Simulation summary

According to GGA-PBEsol, a neutral Mo-on-Pd antisite (site 2 of 2) in MoPd₃ (I4/mmm, no. 139) (36-atom supercell) has a N(E) within ~0.4 eV of EF of 0.833 states/eV per atom.
At the LDA level, Hf2ZnC (R-3m) (remark: doubtful: it includes the strain energy of another functional's geometry) shows a ΔEf of -0.60 eV/atom.
At the GGA-PBEsol level, AgIn₃Sb₂Te₂ (P-4m2, no. 115) shows a ΔEf of -0.14 eV/atom.
According to LDA, the (11-20) surface of Ge3SeTe2 (P3m1) (8.2 Å film) has a conduction band minimum below the vacuum level of 4.34 eV.
According to GGA-PBEsol, a Cd substitutional on In (site 5 of 7) in In₇P₆Sb (Cm, no. 8) (on 1 of 21 sublattice sites) has a substitutional energy of 0.16 eV.
At the r²SCAN level, the (101) surface of BaBe2N2 (I4/mcm) (4.7 Å film) shows an ionisation energy of 2.79 eV.
At the GGA-PBEsol level, NdRuAsO (P4/nmm, no. 129) shows a net magnetic moment μ of 0.76 μB/atom.
According to HSE, the (001) facet of moly disilicide (Pnma, no. 62) (t_film = 16.7 Å) has a N(E) within ~0.2 eV of EF of 0.115 states/eV per atom.
At the rev-vdW-DF2 level, a sheet of HgIrCl6 (C2) (2 layers) (remark: doubtful: the average over energy may be far from the value at the Fermi level itself, and can even change the other way) shows a N(E) within ~0.2 eV of EF of 0.871 states/eV per atom.
According to MACE-MPA-0 (machine-learned potential), a neutral N interstitial in SrMg₃Ag₂ (P6/mmm, no. 191) (36-atom cell, μi = μi(pure element)) has an energy of formation of -0.65 eV.
At the r²SCAN level, a neutral Cs vacancy in Cs₂InCrI₆ (Fm-3m, no. 225) (40-atom supercell) (remark: not the ground state) shows a mean outward relaxation of the nearest neighbours around the defect of 0.114 angstrom and a largest atomic shift in the host crystal of 0.189 angstrom.
At the r²SCAN level, a neutral S self-interstitial in CdZn₄SSe₄ (I-4m2, no. 119) (30-atom supercell) shows a largest atomic shift in the host crystal of 1.209 angstrom.
According to HISS, a neutral H interstitial in Ta₂V₃Sn (P6₃/mmc, no. 194) (36-atom supercell) has a N(E) within ~0.4 eV of EF of 0.722 states/eV per atom.
At the PET-OMat-S (machine-learned potential) level, a neutral Bi-on-Sb antisite in a sheet of BiSbTe3 (20-atom cell, from the pure elements) shows an energy of formation of -0.23 eV.
At the r²SCAN level, a Pt substitutional on Pd in La₂Ir₃PdAl₄ (P-4m2, no. 115) (on 1 of 4 sublattice sites) shows a substitutional energy of -0.66 eV.
According to HSE, the (100) surface of CaO2 (Pna21) (14.0 Å film) has a surface energy γ of 1.21 J m⁻².
According to r²SCANh, GaAlO₃ (Cm, no. 8) has a computed largest eigenvalue gap in the neighborhood of the Fermi level of 4.634 eV and a computed HOMO-LUMO gap of 4.634 eV. In the lab, GaAlO3 (alloy, R-3c) shows a band gap of 6.45 eV (film, XPS energy-loss onset).
At the r²SCAN level, the (10-10) facet of RuRh₂Ga₃ (P-3m1, no. 164) (t_film = 3.7 Å) shows a N(E) within ~0.2 eV of EF of 0.916 states/eV per atom.
According to GGA-PBEsol, the (100) facet of CrCo₃ (I4/mmm, no. 139) (t_film = 5.2 Å) (remark: doubtful) has a N(E) within ~0.2 eV of EF of 1.859 states/eV per atom, a spin polarization ratio near the Fermi energy of -11.43 % and a largest local magnetic moment (spin contribution) of 1.593 Bohr magnetons.
According to HSE, the (010) facet of Ta₅Sn (Cmmm, no. 65) (t_film = 13.7 Å) (remark: doubtful: it includes the strain energy of another functional's geometry) has a surface energy γ of 3.20 J m⁻².
At the r²SCAN level, CsKI₂O₆ (Pm, no. 6) (remark: doubtful: the cell and its end members may not have kept one structure) shows an alloy formation enthalpy from the Pmn21 parent compounds CsIO₃ and KIO₃ of 7.087 meV atom⁻¹.
At the GGA-PBEsol level, In₄Ga₂SbP₅ (C2, no. 5) shows a directional harmonic mean hole mass ⟨1/mh*⟩⁻¹ of 0.089 m0 and an alloy formation enthalpy from the P-4m2 parent compounds In₂GaP₃ and In₂GaSb₃ of 28.34 meV atom⁻¹.
At the r²SCAN level, NiCu3 (Pmmn) shows a N(E) within ~0.2 eV of EF of 0.424 states/eV per atom.
According to HSE, a Hg substitutional on Al in Sc₃InAl₂N₆ (Pmmm, no. 47) (on 1 of 8 sublattice sites) (remark: doubtful) has a total magnetic moment per cell of 0.001 Bohr magnetons and a largest local magnetic moment (spin contribution) of 0.000 Bohr magnetons.